Sc3Cu3SiGe2 (P-62m) was studied in DFT-r2SCAN, where its cell volume per atom equals 15.8 Å³ per atom. CuAg4Sn (C2/m) was studied in r²SCAN+rVV10, where its cell volume per atom equals 17.0 Å³ per atom. triclinic Al4Se3Sr2Te5 (P1) was studied in DFT-r2SCAN, where its longitudinal acoustic velocity (polycrystalline average) equals 3.351 km s⁻¹, its speed of sound (shear waves, polycrystal) equals 1.919 km s⁻¹ and its Debye temperature from elastic wave velocities equals 201.2 K. Within DFT-HSE06, orthorhombic K2PtSe2 (Immm) is found to have a calculated energy gap of 1.99 eV. Within DFT (LDA), AlB2P3 (P3m1) (-1.5% uniaxial strain along [0001]) is found to have a cell volume per atom of 13.9 Å³ per atom. Within optPBE-vdW, triclinic CaHfSe3 (P-1) is found to have a cell volume per atom of 27.4 Å³ per atom. V4AuSnC2 (P-6m2) was studied in DFT-HSE06, where its cell volume per atom equals 12.6 Å³ per atom. CsRbNaIrCl6 (F-43m) was studied in DFT-PBEsol (remark: doubtful: the cell and its end members may not have kept one structure), where its ΔH_mix relative to Rb2NaIrCl6 (Fm-3m) and Cs2NaIrCl6 (Fm-3m) equals 0.777 meV per atom. monoclinic MoNb2O8 (Cm) was studied in DFT-r2SCAN, where its cell volume per atom equals 14.0 Å³ per atom. Within optB86b-vdW, LuTaN2O (Ima2) is found to have a calculated E_g^dir of 1.587 eV. rhombohedral NiO3Si (R3c) was studied in PET-OMat-S (machine-learned potential), where its c44 equals 113.3 GPa, its Hill-averaged Poisson ratio equals 0.259, its longitudinal acoustic velocity (polycrystalline average) equals 8.727 km s⁻¹, its speed of sound (shear waves, polycrystal) equals 4.979 km s⁻¹ and its Debye temperature from elastic wave velocities equals 801.8 K. Within DFT-r2SCAN, cubic CdPtV6 (Pm-3) (remark: doubtful: the average over energy may be far from the value at the Fermi level itself, and can even change the other way) is found to have an average DOS within approximately ±0.2 eV of the Fermi level of 1.258 states/eV per atom. orthorhombic Cu2GeS2Se (Imm2) (+0.5% (001) biaxial strain) was studied in DFT (LDA), where its cell volume per atom equals 18.9 Å³ per atom. CaTaN2 (R-3m) was studied in DFT-PBEsol, where its bulk resistivity at room temperature equals 41.4 micro-ohm cm. Within r²SCANh, YPdAs (F-43m) (on the lattice of YPdSb) is found to have a calculated E_g^dir of 0.359 eV. trigonal LaMgP2Pt2 (P-3m1) (lattice parameters set to MgLaNi2P2 values) was studied in DFT-HSE06, where its calculated energy gap equals 0.00 eV. Within AM05, trigonal MgPd9Zn2 (P-3m1) is found to have an average DOS within approximately ±0.4 eV of the Fermi level of 0.862 states/eV per atom and a ΔH_mix relative to Pd3Zn (Pm-3m) and Pd3Mg (Pm-3m) of 2.237 meV per atom. monoclinic Mg2Nb2Se7 (C2/m) was studied in DFT-PBEsol, where its E_form equals -0.66 eV/atom. Within DFT-r2SCAN, orthorhombic Ge2Mo (Fddd) (lattice parameters set to TiGe2 values) is found to have an average DOS within approximately ±0.2 eV of the Fermi level of 0.191 states/eV per atom. cubic InMnPd2 (Fm-3m) (-1.5% (001) biaxial strain) was studied in DFT-HSE06, where its average DOS within approximately ±0.2 eV of the Fermi level equals 0.340 states/eV per atom, its spin polarisation of the electronic states near the Fermi level equals -13.41 %, its highest spin moment of any atom equals 4.521 μB, its energy relative to the unstrained structure equals 0.333 meV per atom and its ⟨σ_∥⟩ (tension positive) equals -0.791 GPa. Experimentally, unstrained InMnPd2 (Fm-3m) has an ordered moment of 4.3 μB (powder, for Mn, neutron diffraction). Within SevenNet-0+D3(BJ) (machine-learned potential), SrCuO6I (P312) (+1.5% uniaxial strain along [1-100], other dimensions held) is found to have a lowest zone-center optical phonon frequency (negative if imaginary) of 107.9 cm-1. rhombohedral Ge3S2Se3Sn2 (R3m) was studied in DFT (LDA) (remark: doubtful: it relaxed to a cell whose proportions differ from the given one's by over 8%; without LO-TO splitting), where its ω_max(Γ) equals 247 cm-1. Within DFT-PBEsol, tetragonal Ga2In2Y (I4/mmm) is found to have a cell volume per atom of 23.2 Å³ per atom. Within DFT-PBEsol, GaSc3AlN5 (P1) is found to have a cell volume per atom of 12.8 Å³ per atom.